formula; space group; case; measured; functional; remark; result
cubic Laves phase Ir₂Y; -; ε_biax = -1% in the (001) plane; -; MACE-MPA-0 (machine-learned potential); without LO-TO splitting; highest-frequency Γ mode without LO–TO splitting 225 1/cm
B₅P₃As₂; Imm2, No. 44; -; -; LAK; doubtful: it includes the strain energy of another functional's geometry; formation energy from the elements -0.31 eV per atom
SnTiSe3Te; -; sheet; -; WC; doubtful: it includes the strain energy of another functional's geometry; formation energy from the elements -0.60 eV per atom
ZrAg; R-3m; -; -; rev-vdW-DF2; doubtful: it includes the strain energy of another functional's geometry; energy difference ΔE with respect to the P4/nmm phase 212.6 meV/atom
AuPdTi₂; Pmm2, No. 25; -; -; DFT (PBE); -; "density of states within about 0.2 eV of the Fermi energy 1.124 states/eV per atom; ⟨vF⟩ 2.664 10⁵ m/s"
rhombohedral indium(II) selenide; -; -; highest zone-centre phonon = 227 cm⁻¹ (gamma (layered), Raman); rVV10; without LO-TO splitting; highest-frequency Γ mode without LO–TO splitting 211 1/cm
4H-gold; -; -; Au (Fm-3m): volume = 16.96 Å³/atom (diffraction); EAM (force field); -; average volume per atom 17.0 Å3/atom
Ti4VCN4; Immm; -1.6% biaxial strain in the (001) plane; -; r2SCAN meta-GGA; -; "a 2.942 Å; lattice parameter b 4.148 Å; c lattice constant 15.14 Å; crystal density 5.579 g/cm3; ⟨dNN⟩ 2.074 Å; minimum distance from N to its nearest neighbors 2.074 Å"
Cd2Bi; P6/mmm; -; -; PET-OMAD-S (machine-learned potential); without LO-TO splitting; highest-frequency Γ mode without LO–TO splitting 126 1/cm
Zn₃CdS₂Se₂; P3m1, No. 156; -; -; DFT (PBE); without LO-TO splitting; highest-frequency Γ mode without LO–TO splitting 304 1/cm
In₂CuGeO₆; P6̄m2, No. 187; -; -; r2SCAN meta-GGA; -; total magnetic moment per atom 0.12 μB per atom
B2NSb; P-6m2; -; -; rev-vdW-DF2; -; average volume per atom 15.4 Å3/atom
InAlN₂; Cm, No. 8; +1.5% biaxial (001) strain at constant perpendicular cell length; -; DFT (PBEsol); without LO-TO splitting; highest-frequency Γ mode without LO–TO splitting 674 1/cm
MgMn4S6; R-3; -2.4% biaxial strain in the (0001) plane; -; DFT (PBEsol); -; "density of states within about 0.4 eV of the Fermi energy 0.579 states/eV per atom; spin polarisation of the electronic states near the Fermi level -0.23 %; maximum spin magnetic moment on a single atom 2.858 μ_B; elastic strain energy 6.429 meV/atom; avg. in-plane stress (+ = tension) -2.830 GPa"
HfPbLa₂O₆; R3̄, No. 148; at 3 GPa; -; r²SCAN+SOC; -; me* 1.58 m_e
Ge₂SbAsTe₅; P3m1, No. 156; ε_biax = +1.6% in the (0001) plane; -; HSE06@PBE; doubtful: the step to a band edge, which was taken from another method's bands, may not hold here; calculated E_gap 0.37 eV
CsGeI₂Br; Pmmm, No. 47; ε_biax = -1% in the (001) plane; -; PET-OMAD-S (machine-learned potential); -; "elastic strain energy 1.005 meV/atom; avg. in-plane stress (+ = tension) -0.440 GPa"
AlGaCo₂; P4/mmm, No. 123; -; -; optB88-vdW; -; "density of states within about 0.2 eV of the Fermi energy 0.543 states/eV per atom; ⟨vF⟩ 2.489 10⁵ m/s"
mercury(II) sulfide (HgS); P6₃mc, No. 186; -; HgS (P3221): formation enthalpy = -58.2 kJ/mol (298 K, tabulated standard enthalpy of formation); DFT (PBEsol); -; formation energy from the elements -0.22 eV per atom
InGa3Al2As6; C2; +5.4% shear strain between [001] and [010]; -; PET-OMat-S+D3(BJ) (machine-learned potential); -; "elastic strain energy 10.33 meV/atom; shearing stress 2.584 GPa"
Zn₂Cd₃MgO₆; Cm, No. 8; -; -; SevenNet-l3i5 (machine-learned potential); -; "isotropic shear modulus μ (Hill approximation) 26.90 GPa; VRH Young's modulus 74.35 GPa"
NbAgS₃; R3c, No. 161; -; -; HSE06@PBE; -; calculated E_gap 1.09 eV
molybdenum(IV) telluride (MoTe₂); -; 2D sheet, +1.6% in-plane biaxial strain; -; DFT (PBEsol); -; WF 4.62 eV
CGe₄Si₇; Cm, No. 8; -; -; r2SCAN meta-GGA; -; "density of states within about 0.4 eV of the Fermi energy 0.074 states/eV per atom; isotropic shear modulus μ (Hill approximation) 66.40 GPa; VRH Young's modulus 161.4 GPa; Poisson's ratio (Voigt–Reuss–Hill average) 0.216; empirically estimated Vickers hardness 10.03 GPa; longitudinal sound speed in the polycrystalline material 7.109 km s⁻¹"